compound & symmetry & system & method & remark & result & experimental value \\
\hline
1T-TaS$_{2}$ & - & Br$_{\mathrm{S}}$, 1 in every 18 substituted & DFT-PBE & - & DOS within ~0.4 eV of E$_{F}$ 0.354 states/eV per atom & - \\
TiGeSi & Imm2 & Al substituting for Ge, 11.1% Al & DFT-r2SCAN & - & DOS within ~0.4 eV of E$_{F}$ 0.487 states/eV per atom & - \\
ReNbSi & P31m, trigonal & neutral V$_{\mathrm{Re}}$, 27 atoms per supercell & rev-vdW-DF2 & - & DOS within ~0.4 eV of E$_{F}$ 0.476 states/eV per atom & - \\
potarite (PdHg) & P4/mmm & - & DFT-PBE & - & DOS within ~0.4 eV of E$_{F}$ 0.312 states/eV per atom & - \\
Al$_{10}$WNb & P312, trigonal & Cd$_{\mathrm{Al}}$ (site 1 of 5), Cd doping level: 2.5% & DFT-r2SCAN & doubtful & DOS within ~0.4 eV of E$_{F}$ 0.314 states/eV per atom & - \\
Fe$_{2}$CsSiAs & I4mm, tetragonal & K$_{\mathrm{Cs}}$, 1 in every 5 substituted & DFT-PBEsol & - & DOS within ~0.4 eV of E$_{F}$ 0.796 states/eV per atom; spin polarization ratio near the Fermi energy -61.26 %; net magnetic moment of the simulation cell (spin only) 11.51 μB; highest spin moment of any atom 1.387 μB & - \\
NbTiCN & P-1, triclinic & neutral N$_{\mathrm{C}}$, 32 atoms per supercell & vdW-DF-C09 & - & DOS within ~0.4 eV of E$_{F}$ 0.352 states/eV per atom & - \\
AgRbCs$_{2}$F$_{6}$ & Fm-3m, cubic & neutral Cs$_{\mathrm{Rb}}$, 40 atoms per supercell & DFT-PBE & doubtful: the average over energy may be far from the value at the Fermi level itself, and can even change the other way & DOS within ~0.4 eV of E$_{F}$ 0.539 states/eV per atom & - \\
TaNbN2 & P-6m2 & F substituting for N (next to 6 Nb), 25% F & DFT-PBE & - & DOS within ~0.4 eV of E$_{F}$ 0.349 states/eV per atom & - \\
NiO & Fm-3m, cubic & neutral V$_{\mathrm{O}}$, 32 atoms per supercell & vdW-DF2 & doubtful & DOS within ~0.4 eV of E$_{F}$ 1.056 states/eV per atom & - \\
Ni$_{3}$Pt & Cmmm, orthorhombic & - & DFT-r2SCAN & - & DOS within ~0.4 eV of E$_{F}$ 0.942 states/eV per atom; spin polarization ratio near the Fermi energy -61.03 %; highest spin moment of any atom 0.869 μB & - \\
rutile-type RuO$_{2}$ & - & F$_{\mathrm{O}}$, F doping level: 12.5% & DFT-PBE & - & DOS within ~0.4 eV of E$_{F}$ 0.568 states/eV per atom & - \\
Mo$_{3}$WN$_{4}$ & P-6m2, hexagonal & neutral V$_{\mathrm{Mo}}$ (site 1 of 2), 32 atoms per supercell & DFT-PBE & - & DOS within ~0.4 eV of E$_{F}$ 0.382 states/eV per atom & - \\
Ta5NbC6 & Pmmm & Mo substituting for Ta (site 3 of 3), 20% Mo & PW91 & - & DOS within ~0.4 eV of E$_{F}$ 0.383 states/eV per atom & - \\
VNb$_{2}$Si$_{6}$ & C222, orthorhombic & neutral Vac$_{\mathrm{Nb}}$, 36 atoms per supercell & DFT (LDA) & - & DOS within ~0.4 eV of E$_{F}$ 0.358 states/eV per atom & - \\
MoNbS$_{4}$ & P-3m1, trigonal & As$_{\mathrm{S}}$ (site 2 of 4), As doping level: 4.17% & GFN1-xTB (tight binding) & doubtful: it relaxed to a cell whose proportions differ from the given one's by over 8% & DOS within ~0.4 eV of E$_{F}$ 0.578 states/eV per atom & - \\
SnGeSi & P3m1 & In substituting for Ge (next to 1 Ge and 3 Sn), 1 in 8 & DFT-PBE & - & DOS within ~0.4 eV of E$_{F}$ 0.123 states/eV per atom & - \\
honeycomb IrNa$_{2}$O$_{3}$ & - & - & DFT (LDA) & - & DOS within ~0.4 eV of E$_{F}$ 0.547 states/eV per atom; spin polarization ratio near the Fermi energy -23.46 %; highest spin moment of any atom 0.434 μB & ordered moment = 0.22 μB (single crystal, for Ir, single-crystal neutron diffraction) \\
ZnAg$_{4}$MgLi$_{2}$ & R-3m, rhombohedral & neutral Li$_{\mathrm{Mg}}$, 32 atoms per supercell & DFT-r2SCAN & - & DOS within ~0.4 eV of E$_{F}$ 0.291 states/eV per atom & - \\
Sn$_{2}$Ge$_{3}$Si$_{3}$ & P1, triclinic & Al$_{\mathrm{Si}}$ (site 4 of 6), 1 in every 12 substituted & DFT-PBEsol & - & DOS within ~0.4 eV of E$_{F}$ 0.120 states/eV per atom & - \\
Zr$_{3}$CN$_{2}$ & P-3m1, trigonal & - & DFT (LDA) & - & DOS within ~0.4 eV of E$_{F}$ 0.267 states/eV per atom & - \\
RuZrPbSrO$_{6}$ & I-4, tetragonal & - & DFT (LDA) & - & DOS within ~0.4 eV of E$_{F}$ 0.355 states/eV per atom; spin polarization ratio near the Fermi energy -41.30 %; highest spin moment of any atom 1.007 μB & - \\
Sr3Mg3N4 & P2/m & neutral Mg vacancy (10-fold site), 30-atom cell & DFT-r2SCAN & doubtful & DOS within ~0.4 eV of E$_{F}$ 0.330 states/eV per atom & - \\
Mn$_{2}$BaSb$_{2}$ & I4/mmm, tetragonal & - & DFT-r2SCAN & not the ground state & DOS within ~0.4 eV of E$_{F}$ 0.640 states/eV per atom; spin polarization ratio near the Fermi energy -35.80 %; highest spin moment of any atom 3.884 μB & ordered moment = 3.83 μB (tetragonal ThCr2Si2-type, single crystal, for Mn, 6 K, single-crystal neutron diffraction) \\
BaNa$_{4}$K & P-6m2, hexagonal & - & PBE+D3(BJ) & - & DOS within ~0.4 eV of E$_{F}$ 0.750 states/eV per atom & - \\
L12-ordered AgAu$_{3}$ & - & - & DFT-PBEsol & - & DOS within ~0.4 eV of E$_{F}$ 0.291 states/eV per atom & - \\
Al2CS & R3m & P substituting for S, 25% P & MS2 & - & DOS within ~0.4 eV of E$_{F}$ 0.179 states/eV per atom & - \\
Pt$_{3}$Pd$_{5}$ & I4/mmm, tetragonal & - & DFT (LDA) & - & DOS within ~0.4 eV of E$_{F}$ 1.557 states/eV per atom & - \\
Si$_{7}$C & P-43m, cubic & - & DFT-PBEsol & - & DOS within ~0.4 eV of E$_{F}$ 0.097 states/eV per atom; mixing enthalpy (reference states: C and Si, both in space group Fd-3m) 168.5 meV atom⁻¹ & - \\
Mo$_{2}$W$_{5}$Ta & Pm, monoclinic & Bi$_{\mathrm{W}}$ (next to 2 Mo and 6 W), 1 in every 20 substituted & DFT-r2SCAN & - & DOS within ~0.4 eV of E$_{F}$ 0.434 states/eV per atom & - \\
TaMoS$_{4}$ & P-6m2, hexagonal & - & DFT (LDA) & - & DOS within ~0.4 eV of E$_{F}$ 0.336 states/eV per atom & - \\
WN & P6$_{3}$/mmc, hexagonal & neutral H$_{\mathrm{i}}$, 36 atoms per supercell & DFT-PBE & - & DOS within ~0.4 eV of E$_{F}$ 0.400 states/eV per atom & - \\